| Formula | Symmetry | System | Theory | Remark | Vacuum work function [eV] | experimental value |
|---|---|---|---|---|---|---|
| barium silicide BaSi | Cmcm, No. 63 | (100) facet, film thickness 4.9 Å | r2SCAN+SOC | - | 2.4 | - |
| MoNb₂CN₂ | P6̄m2, No. 187 | (112̄0) facet, film thickness 7.4 Å | rev-vdW-DF2 | - | 4.4 | - |
| vanadium chloride VCl₃ | - | magnesium substituting for vanadium in a sheet, 12.5% Mg doping | DFT-PBEsol | - | 5.9 | - |
| 2H graphite (C) | - | 2D slab, 1-layer-thick film | DFT-r2SCAN | - | 4.3 | C (graphene, P63/mmc): work function = 4.6 eV (monolayer) |
| TiTaC2 | P4/mmm | (110) surface, 4.4 Å film | DFT-PBEsol | doubtful | 3.6 | - |
| ordered PbS₀.₅Se₀.₅ | R3̄m, No. 166 | (112̄0) facet, film thickness 6.4 Å | DFT-r2SCAN | - | 4.3 | - |
| Au | - | film, in (111) orientation,, thickness ≈ 12 Å, Ni substituted for the outermost Au | BLYP | - | 4.3 | - |
| orthorhombic SnAg₃ | - | (100) facet, film thickness 9.6 Å | DFT-r2SCAN | - | 4.5 | - |
| monteponite (CdO) | - | (001) facet, film thickness 14.1 Å | optB86b-vdW | - | 5.1 | - |
| face-centered cubic Ag | - | (001) facet, film thickness 8.1 Å | DFT (LDA) | - | 4.6 | work function = 4.64 eV (fcc, single crystal, (001) face) |
| TeSe | C2, No. 5 | (100) facet, film thickness 5.6 Å | DFT-PBEsol | - | 5.5 | - |
| Ti2PdZn | P4/mmm | (110) surface, 9.0 Å film | DFT-PBEsol | - | 4.6 | - |
| In₂NSb | R3m, No. 160 | (112̄0) facet, film thickness 5.8 Å | RPBE | doubtful | 4.2 | - |
| ordered PdSn₀.₅Ge₀.₅ | Pmn2₁, No. 31 | (100) facet, film thickness 7.1 Å | DFT-PBE | - | 4.4 | - |
| ordered W₀.₅Mo₀.₅Te₂ | - | indium substituting for molybdenum in a sheet, site fraction 1/6 | DFT-PBE | doubtful | 4.6 | - |
| Ti | - | (10-10) film, about 14 Å thick, with Nb for the outermost Ti | DFT-PBE | - | 3.8 | - |